According to TASK, a Zn atom occupying a Cu lattice site in orthorhombic CuHf₄Ir₃ (space group Pmm2) (1 in 4) has a N(E) within ~0.4 eV of EF of 0.528 states/eV per atom.
At the r2SCAN+D3(BJ) level, Cd4S3Se (space group P-4m2) shows a theoretical largest gap near EF of 1.390 eV and a theoretical electronic gap between occupied and empty levels of 1.390 eV.
At the MACE-MPA-0 (machine-learned potential) level, Mo2Rh4CoNi (space group Ima2) shows a Hill shear modulus of 128.7 GPa, an isotropic Young's modulus in the Voigt–Reuss–Hill (VRH) scheme of 334.3 GPa, a maximum zone-centre phonon frequency ω_max of the modelled cell of 239.1 cm^-1, a formation energy referenced to the Amm2 phases of MoRh₂Co and MoRh₂Ni of -2.857 meV atom⁻¹, a polycrystalline Poisson's ratio ν (Hill average) of 0.299 and a longitudinal wave speed cL in a polycrystal of 6.389 km s⁻¹.
At the PBEsol level, a (0 0 1)-oriented surface of monoclinic HgKS (space group C2/m) (14.2 Å film) shows an electron affinity of 1.97 eV.
At the r2SCAN+rVV10 level, a (0 1 0)-oriented surface of monoclinic S₅SeSr₆ (space group C2/m) (19.1 Å film) shows an electron affinity of 1.83 eV.
At the PET-OMat-S (machine-learned potential) level, tetragonal As₄Be₂SiSn (space group I4̄) shows an elastic stiffness coefficient c44 of 57.23 GPa and a polycrystalline Poisson's ratio ν (Hill average) of 0.218.
According to r2SCAN+SOC, a neutral Cu vacancy (6-fold site) in Hf3Cu6Ga5 (space group C2/m) (28-atom cell, from the pure elements) (remark: doubtful: it includes the strain energy of another functional's geometry) has a defect formation energy of 0.91 eV.
According to PET-OMAD-S (machine-learned potential), tetragonal CaIrSn₃ (space group I4mm) has a heat of formation of -0.42 eV atom⁻¹.
At the PBEsol+DMFT level, Fe5NiB6 (space group Amm2) shows a largest screened d-shell local moment in the paramagnetic phase of 0.686 Bohr magnetons and a largest instantaneous d-shell magnetic moment of 1.797 Bohr magnetons.
At the rVV10 level, a two-dimensional crystal of monoclinic GeSSe₃Sn (space group Cm) (2 layers) shows a cleaving energy of 0.42 J/m2.
At the r2SCAN level, Se substituting for N in TiZrCN (space group R3m) (1 in 7) shows a N(E) within ~0.4 eV of EF of 0.307 states/eV per atom.
According to r2SCAN+D3(BJ), a two-dimensional crystal of monoclinic Nb₂RhS₆ (space group C2/m) (1 layer) has a heat of formation of -0.95 eV atom⁻¹.
At the rev-vdW-DF2 level, a two-dimensional crystal of rhombohedral S₆Sn₂Ti (space group R3̄) (1 layer) shows a cleaving energy of 0.30 J/m2.
At the r2SCAN+D3(BJ) level, a Be atom occupying a Bi lattice site in paraguanajuatite (Bi₂Se₃) (1 in 14) shows a substitutional energy of 0.72 eV.
According to HSE12s+SOC, a (1 1 0)-oriented surface of tetragonal AgRuScY (space group P4mm) (11.7 Å film) (remark: doubtful: it includes the strain energy of another functional's geometry) has a γ_surf of 1.44 J/m2.
According to PET-OMat-S (machine-learned potential), a (1 1 0)-oriented surface of tetragonal H₂PdRb₂ (space group I4/mmm) (9.0 Å film) has a γ_surf of 0.15 J/m2.
At the PBEsol level, a (1 1 0)-oriented surface of tetragonal Hf₃NiRu₂ (space group P4/mmm) (9.0 Å film) shows an E_vac − EF of 4.31 eV.
According to PBEsol, orthorhombic CNbTa (space group Pmc2₁) has a N(E) within ~0.4 eV of EF of 0.353 states/eV per atom, a Hill shear modulus of 142.0 GPa, an isotropic Young's modulus in the Voigt–Reuss–Hill (VRH) scheme of 360.1 GPa, a maximum zone-centre phonon frequency ω_max of the modelled cell of 693.5 cm^-1, a formation energy referenced to the Pnma phases of Nb₂C and Ta₂C of -2.160 meV atom⁻¹ and a polycrystalline Poisson's ratio ν (Hill average) of 0.268.
According to HSE06, a (0 1 0)-oriented surface of monoclinic Pb₃S₄Sn (space group C2/m) (8.3 Å film) has an electron affinity of 3.08 eV.
At the DD-r2SCANH level, a Cl atom occupying an I lattice site in monoclinic Br₃Cs₅I₂ (space group C2/m) (1 in 6) shows a theoretical largest gap near EF of 6.720 eV and a theoretical electronic gap between occupied and empty levels of 6.720 eV.
According to PBEsol, a (1 0 0)-oriented surface of tetragonal Br₂HK (space group I4/mcm) (14.5 Å film) has a γ_surf of 0.11 J/m2.
According to PBEsol, Zr2RuGe2 (space group P4/mbm) has an elastic stiffness coefficient c33 of 242.2 GPa, an elastic stiffness coefficient c44 of 109.1 GPa, a polycrystalline Poisson's ratio ν (Hill average) of 0.290, a longitudinal wave speed cL in a polycrystal of 5.795 km s⁻¹, a shear sound speed (polycrystalline) of 3.152 km s⁻¹ and an elastic Debye temperature θD of 406.4 K.
According to HSE06, a (1 1 0)-oriented surface of orthorhombic AgSScSe₂Sr (space group Cmcm) (3.8 Å film) has a theoretical Eg^dir of 1.950 eV.
According to PBEsol, trigonal Pd₂Pt₇ (space group P3̄1m) has a bulk modulus B0 of 272 GPa.
According to PBEsol, a neutral missing Cu atom in hexagonal Au₇Cu₂ (space group P6̄2m) (27-atom cell, Au-rich) has a defect formation energy of 0.59 eV.
At the r2SCAN+rVV10 level, a two-dimensional crystal of orthorhombic CrISe (space group Pmmn) (2 layers) shows a highest spin moment of any atom of 3.058 Bohr magnetons.
According to HISS, LiO₆ScSi₂ clinopyroxene (space group C2/c) has a theoretical Eg^dir of 8.289 eV.
According to BEEF-vdW, a (1 0 0)-oriented surface of monoclinic BiCaClS₂ (space group C2/m) (19.7 Å film) has a theoretical Eg^dir of 1.306 eV.
According to r2SCAN, a S atom occupying a Se lattice site in tetragonal Cl₅Cs₂NbSe (space group I4mm) (1 in 4) has an a-axis length of 7.382 angstrom, a lattice parameter c of 10.55 angstrom, a mean dopant–nearest-neighbour distance of 2.195 angstrom and a volume change per atom of -0.525 %.
At the r2SCAN level, AlSb (space group P42/mnm) shows a mean atomic volume of 31.0 A^3/atom. In the lab, AlSb (F-43m) shows a volume of 28.86 Å³/atom (diffraction).
According to optPBE-vdW, a (0 1 0)-oriented surface of double perovskite La₂LiO₆Sb (5.7 Å film) has an ionization potential of 5.55 eV.
At the SevenNet-0 (machine-learned potential) level, orthorhombic Co₃MnNiPt₄ (space group Imm2) shows a bulk modulus B0 of 196 GPa.